Formula & Space group & System & Theory & Remark & Result & observed \\
\hline
CsPbSbBr6 & P312 & - & GGA-PBEsol & - & bulk modulus B 10 GPa & - \\
BaScAgTe2Se & Cmcm & - & PET-MAD-S 1.6 (machine-learned potential) & - & shear modulus (VRH average) 24.89 GPa; Young's modulus E in the Hill approximation 62.86 GPa; highest Γ-point phonon frequency of the simulation cell 218.5 cm^-1; ΔH_mix relative to BaScAgSe3 (Cmcm) and BaScAgTe3 (Cmcm) -0.588 meV/atom; polycrystalline Poisson's ratio ν (Hill average) 0.263; aggregate compressional wave velocity VP 3.598 km/s & - \\
ordered Sn0.1Ge0.9 & Imm2 & - & GGA-PBEsol & - & atomic volume 23.9 A^3/atom & - \\
Tl2Ga2Se3Te & R3m & - & PET-OMat-S+D3(BJ) (machine-learned potential) & - & atomic volume 28.8 A^3/atom & - \\
NbMnRu2 & P4/mmm & - & MACE-MPA-0 (machine-learned potential) & - & c44 119.7 GPa; polycrystalline Poisson's ratio ν (Hill average) 0.333; aggregate compressional wave velocity VP 6.074 km/s; vt (polycrystal) 3.040 km/s; Debye temperature from elastic constants 412.9 K & - \\
SrGa4O7 & C2/c & - & HSE06 hybrid DFT & - & lattice parameter along the a axis 13.51 Å; b 9.237 Å; lattice parameter c 5.719 Å; ρ 4.628 g cm⁻³; ⟨dNN⟩ 1.879 Å; cell angle beta (conventional cell) 105.8 ° & a = 13.462, b = 9.22, c = 5.708 Å (powder XRD, on the paper's own axes) \\
NaMgAsO4 & I-4 & pressurized to 20 GPa & HSE06+BSE & - & lowest direct exciton binding energy 1.006 eV; optical gap (lowest bright exciton) 5.418 eV; 589 nm refractive index with excitonic contributions included 1.740 & - \\
rutile tin dioxide & - & +1.5% biaxial (100) strain at constant perpendicular cell length & r2SCAN meta-GGA & - & E_strain 7.512 meV/atom; avg. in-plane stress (+ = tension) 6.966 GPa & - \\
CaFe2SiP & I4mm & - & r2SCAN+rVV10 & - & atomic volume 14.4 A^3/atom & - \\
Au2HgGeS2Te2 & C2 & on the lattice of Ag2HgGeS2Te2 & GGA-PBEsol & without LO-TO splitting & highest-frequency Γ mode without LO–TO splitting 314 cm^-1 & - \\
Fe2Co & C2/m & - & HSE12s & - & magnetic moment 2.75 μB/atom & - \\
IrSbP & P21/c & ε_biax = -3% in the (001) plane & r2SCAN meta-GGA & - & lowest optical-branch frequency at the BZ center (negative for an imaginary mode) 103.7 cm^-1 & - \\
CsGaTe2 & C2/c & - & optB86b-vdW & doubtful: it includes the strain energy of another functional's geometry & E_f -0.72 eV atom⁻¹ & - \\
MgSiO3 & R32 & - & PET-OMAD-S (machine-learned potential) & - & lowest optical-branch frequency at the BZ center (negative for an imaginary mode) 220.1 cm^-1; average lattice thermal conductivity at 300 K 16.15 W/(m·K); κL perpendicular to c at 300 K 13.90 W/(m·K); lattice thermal conductivity κL along c at 300 K 20.65 W/(m·K); isotopically pure lattice thermal conductivity κ_pure at 300 K, averaged over x, y and z 16.34 W/(m·K) & MgSiO3 (enstatite, Pbca): thermal conductivity 4.34 W/(m K) (293 K) \\
ordered Hf0.5Ti0.5MoSi2 & Pm & - & GGA-PBEsol & - & bulk modulus B 187 GPa & - \\
PbCd4S3Se2 & C2/m & - & PET-MAD-S 1.6 (machine-learned potential) & - & E_f -0.70 eV atom⁻¹ & - \\
Ag2LiRhH6 & P-3m1 & - & r2SCAN meta-GGA & - & mh* (harmonic average over directions) 0.511 mₑ; highest Γ-point phonon frequency of the simulation cell 1818 cm^-1 & - \\
RhCu3 & Pmm2 & - & HSE06 hybrid DFT & - & computed band gap 0.00 eV & - \\
TiNb2Al2 & P4/mbm & - & MACE-MPA-0 (machine-learned potential) & - & lowest optical-branch frequency at the BZ center (negative for an imaginary mode) 78.50 cm^-1 & - \\
MoPt3 & Pmmn & - & HSE06 hybrid DFT & - & atomic volume 15.0 A^3/atom & - \\
Pb2HgS3 & C2/m & - & GGA-PBEsol & - & shear modulus (VRH average) 20.34 GPa; Young's modulus E in the Hill approximation 53.42 GPa; polycrystalline Poisson's ratio ν (Hill average) 0.313; aggregate compressional wave velocity VP 3.048 km/s; vt (polycrystal) 1.590 km/s; Debye temperature from elastic constants 182.5 K & - \\
Ti2Al & I4/mmm & - & HSE06 hybrid DFT & - & computed band gap 0.00 eV & - \\
Ca4RuIrRh2N4 & Fmmm & - & optB88-vdW & - & DOS near EF (about ±0.4 eV) 0.466 states/eV per atom & - \\
RuIrGa2 & P4/mmm & - & HSE06 hybrid DFT & - & DOS near EF (about ±0.2 eV) 0.198 states/eV per atom & - \\
ZrPtZnIn & F-43m & - & MS2 & - & DOS near EF (about ±0.2 eV) 0.401 states/eV per atom; ⟨vF⟩ 5.715 10⁵ m/s & - \\
ordered Mg0.875Hg0.125O & R-3m & - & GGA-PBEsol & - & mh* (harmonic average over directions) 4.907 mₑ & - \\
ordered SrAg3Al0.5Ga1.5 & P-6m2 & - & GGA-PBEsol & without LO-TO splitting & highest-frequency Γ mode without LO–TO splitting 278 cm^-1 & - \\
CsRbCaCl2Br2 & I4mm & - & mBEEF & doubtful & mh* (harmonic average over directions) 2.701 mₑ & - \\
TiTaRe2 & Pmmm & - & GGA-PBEsol & without LO-TO splitting & highest-frequency Γ mode without LO–TO splitting 334 cm^-1 & - \\
hafnium trisulfide & P21/m & +5.4% [100]/[010] shear strain & r2SCAN+D3(BJ) & without LO-TO splitting & highest-frequency Γ mode without LO–TO splitting 534 cm^-1 & unstrained HfS3 (monoclinic P2_1/m, P21/m): highest zone-centre phonon 524 cm⁻¹ (single crystal, 300 K, Raman) \\
ScGaO3 & R-3 & - & r2SCAN meta-GGA & - & atomic volume 10.6 A^3/atom & - \\
ordered RbGaSe0.5Te1.5 & C2 & - & r2SCAN meta-GGA & - & E_f -0.89 eV atom⁻¹ & - \\